## Co16ZnSi15 (space group Fm-3m)
r2SCAN meta-GGA results
density: 7.05 g/cm^3
formation energy ΔEcp relative to the most competing phases: 105 meV per atom
atomisation energy per atom: 4.95 eV per atom
total DOS at the Fermi energy: 0.12 per eV per atom

## chalcopyrite copper gallium sulfide
HSE06+D3 results
average volume per atom: 18 Å³ per atom
experimental value: volume = 18.72 Å³/atom (diffraction)

## Ho-Ni-Al compound HoNiAl4 (space group #63), (010) surface
r2SCAN meta-GGA results
remark: on (010), next to Ho
DFT-r2SCAN reaction barrier for H2S dissociation from the adsorbed molecular precursor: 0.27 eV
r2SCAN transition-state energy for H2S dissociation: -0.599 eV

## MnTa2O6 (manganese tantalate) (space group #136)
r²SCAN+U+rVV10 results
average volume per atom: 12 Å³ per atom
experimental value: MnTa2O6 (Pbcn): volume = 11.71 Å³/atom (diffraction)

## MoO3 (molybdenum(VI) oxide) (space group #189)
r²SCAN+U results
average volume per atom: 45 Å³ per atom
experimental value: MoO3 (Pnma): volume = 12.69 Å³/atom (diffraction)

## Pd-Sn compound Pd5Sn2 (space group #72), compare: mixture
GGA-PBEsol results
V0 (PBEsol): 16.41 Å³ per atom
E_form at the PBEsol level: -0.523 eV per atom

## Pa-Fe-Al compound PaFeAl (space group #189)
r2SCAN meta-GGA results
ΔHf: -0.2 eV per atom

## CaIr2GaGe (space group I4mm)
r2SCAN meta-GGA results
density: 10.45 g/cm^3
formation energy ΔEcp relative to the most competing phases: 19 meV per atom
atomisation energy per atom: 5.32 eV per atom
total DOS at the Fermi energy: 0.45 per eV per atom

## V47WN24 (vanadium tungsten nitride) (space group #8), (111) surface
r2SCAN meta-GGA results
surface energy γ: 2.8 J/m²

## Pr-Pd-In compound PrPdIn (space group #189), (11-21) surface
r2SCAN meta-GGA results
surface energy γ: 1.0 J/m²

## BaPdTeO6 (space group #149)
r2SCAN meta-GGA results
r2SCAN electronic dielectric constant: 4.42

## Tl3InS2 (space group P3m1)
r²SCAN+rVV10 results
shear modulus: 10 GPa
modulus of elasticity in tension: 26 GPa

## KGe3AsP2 (space group #26)
G0W0 with the Wannier-Mott model (from r²SCAN) results
remark: estimated for the indirect exciton, with the direct one at 2.10 eV, and with the binding by the Wannier-Mott model
theoretical optical energy gap from BSE on top of G0W0: 1.81 eV

## NaBi3O4Br2 (space group #63)
r2SCAN meta-GGA results
density: 7.36 g/cm^3
formation energy ΔEcp relative to the most competing phases: -32 meV per atom
atomisation energy per atom: 3.61 eV per atom

## epsilon-Cu3Sn (space group #59)
r²SCAN+rVV10 results
density: 9.29 g/cm^3
formation energy ΔEcp relative to the most competing phases: 18 meV per atom
atomisation energy per atom: 3.95 eV per atom
total DOS at the Fermi energy: 0.26 per eV per atom
experimental value: density = 8.9 g/cm³ (orthorhombic Cu3Ti type)

## LaCeN2 (lanthanum cerium nitride) (space group #166)
r2SCAN meta-GGA results
ΔHf: -1.6 eV per atom